Calculated properties

(001) orthorhombic Co2C surface (Pnnm), 4.2 Å film by RPBE → average DOS within approximately ±0.2 eV of the Fermi level 1.692 states/eV per atom
(11-20) trigonal HgZnS2 surface (P3m1), 3.9 Å film by HSE06@PBE → calculated VBM–CBM gap 3.24 eV
cubic Ni4TiSiO8 (F-43m) by PBEsol → net magnetization 0.57 μB/atom
3R-MoS2, ultrathin sheet, 2 layers by r²SCAN+D3(BJ) (remark: doubtful) → electron affinity (EA) 4.40 eV; vs measured: MoS2 (P63/mmc): electron affinity = 4 eV
W6C5 (C2/m), (110) surface, 4.4 Å film by LDA (remark: doubtful: it includes the strain energy of another functional's geometry) → γ_surf 3.03 J/m2
cubic NiTi2 (Fm-3m) by LDA → average DOS within approximately ±0.4 eV of the Fermi level 1.635 states/eV per atom
(110) cubic TaTi surface (Pm-3m), 4.6 Å film by rev-vdW-DF2 (remark: doubtful: it includes the strain energy of another functional's geometry) → γ_surf 2.14 J/m2
trigonal Zn6SeTe5 (P3m1) by HSE06@PBE → calculated widest gap in the density of states around E_F 1.549 eV, calculated E_LUMO − E_HOMO 1.549 eV
trigonal InGaAl2N4 (P3m1), Zn_Ga, 1 in 4 by HSEsol (remark: doubtful) → total magnetization of the cell 0.000 μ_B, maximum site-projected spin moment 0.111 μ_B
β-MoGe2 (I4/mmm) by PBEsol → average DOS within approximately ±0.4 eV of the Fermi level 0.273 states/eV per atom
(11-20) trigonal GeSi5 surface (P3m1), 5.9 Å film, hydrogen-capped by optB88-vdW → ionization potential (IP) 5.08 eV
trigonal Al2AsP (P3m1), neutral V_P, 36-atom cell by PBE → average nearest-neighbor outward relaxation at the defect site -0.197 Å, max. displacement of host atoms 0.538 Å
CdAl2SnSb4 (Cm), (010) surface, 4.5 Å film by PBEsol → γ_surf 0.44 J/m2
(11-20) trigonal In2NP surface (P3m1), 7.8 Å film by PBE → γ_surf 0.37 J/m2
rhombohedral Fe4CoNi2 (R-3m) by MEAM (force field) → minimum optical phonon frequency ω_min at the Γ point (imaginary modes negative) 136.1 cm⁻¹
rhombohedral Sn3SSe5 (R3), ultrathin sheet, 2 layers by HSE06@PBE → calculated VBM–CBM gap 1.42 eV; vs measured: bulk Sn3SSe5 (alloy, P-3m1): optical gap = 1.41 eV (300 K, piezoreflectance)
orthorhombic Ga3Al2As4Sb (Imm2) by PBE → calculated minimum direct band gap 0.371 eV
monoclinic LuGa3O6 (Cm) by MACE-MPA-0+D3(BJ) (machine-learned potential) → mean atomic volume 11.8 Å³/atom
Ra (Im-3m), (110) surface, 10.7 Å film by r2SCAN → average DOS within approximately ±0.2 eV of the Fermi level 0.962 states/eV per atom
fluorite-type SrCl2 (Fm-3m), Lu substituting for Sr, 1 in 16 by r2SCAN → substitution energy 3.65 eV
neighborite (NaMgF3), (001) surface plane, 5.4 Å film by PBEsol → γ_surf 0.62 J/m2
In3GaAs4 (R3m), Hg substituting for Ga, 1 in 4 by LDA (remark: doubtful: it includes the strain energy of another functional's geometry) → substitution energy 1.15 eV
(110) tetragonal VTaC2 surface (P4/mmm), 8.7 Å film by r2SCAN → work function φ 3.83 eV
α-CaF2, neutral V_F, 24-atom cell by PBEsol → average nearest-neighbor outward relaxation at the defect site 0.016 Å, max. displacement of host atoms 0.019 Å